Computed values

Ge2N2O [Cmc21] | DFT-LDA | D_calc 4.609 g/cm³ | average nearest-neighbor distance ⟨dNN⟩ 1.789 Å | unit cell dimension a 9.296 Å | unit cell dimension b 5.751 Å | c-axis lattice parameter 5.102 Å | mean separation ⟨d⟩ between germanium and its 4 closest neighbors 1.813 Å; vs expt.: a = 9.312, b = 5.755, c = 5.105 Å (time-of-flight neutron diffraction, on the paper's own axes)
WSiC2 [I-42d] | GGA-PBEsol | unit cell dimension a 4.624 Å | c-axis lattice parameter 8.665 Å | D_calc 8.461 g/cm³ | average nearest-neighbor distance ⟨dNN⟩ 1.927 Å | mean separation ⟨d⟩ between tungsten and its 4 closest neighbors 2.037 Å
ZrHfCN [P4/mmm] | GGA-PBEsol | E_f -1.5 eV/atom
Hf3CN [R-3] | GGA-PBEsol | calculated bandgap energy 0.0 eV
SnZn2Ru4Ge [P4/mmm], (2,2) superlattice | optB88-vdW | electronic DOS in a window of about ±0.4 eV centered on the Fermi energy 0.994 states/eV per atom
BaSrCl4 [P4/mmm], 1 + 1 superlattice | GGA-PBE | D_calc 3.248 g/cm³ | average nearest-neighbor distance ⟨dNN⟩ 3.094 Å | unit cell dimension a 5.089 Å | c-axis lattice parameter 7.240 Å | mean separation ⟨d⟩ between strontium and its 8 closest neighbors 3.079 Å | mean separation ⟨d⟩ between barium and its 8 closest neighbors 3.167 Å
B2 CuPd [Pm-3m], 1 + 1 superlattice | DFT-LDA (remark: doubtful) | electronic DOS in a window of about ±0.4 eV centered on the Fermi energy 0.633 states/eV per atom
AlGaIn2As2P2 [Pmm2], (2,2) superlattice | GLLB-SC | electron effective mass 0.11 m₀
CdZnTe2 [P3m1], (3,3) superlattice | Stillinger-Weber (force field) | cell volume per atom 31 A^3/atom
WSSe, ultrathin sheet | DFT-LDA (remark: doubtful) | VBM depth below vacuum 5.9 eV
Ga4PAsBiSb [Cm], (1,1) superlattice | PET-OMat-S (machine-learned potential) | θD from the mean sound velocity 250.5 K
Pt4GeSi3 [Pm] | GGA-PBE | electronic DOS in a window of about ±0.4 eV centered on the Fermi energy 0.263 states/eV per atom
GaInSb2 [P3m1], (1,1) superlattice | PET-MAD-S 1.6 (machine-learned potential) | cell volume per atom 32 A^3/atom
4H-Ag [P63/mmc] | GGA-PBEsol | cell volume per atom 17 A^3/atom; vs expt.: volume 18.04 Å³/atom (diffraction)
Ge2NbSiC2Sn2 [P3m1], (1,1) superlattice | GGA-PBEsol | calculated bandgap energy 0.0 eV
WS2, ultrathin sheet | PBE+D3(BJ) | E_vac − E_CBM 3.7 eV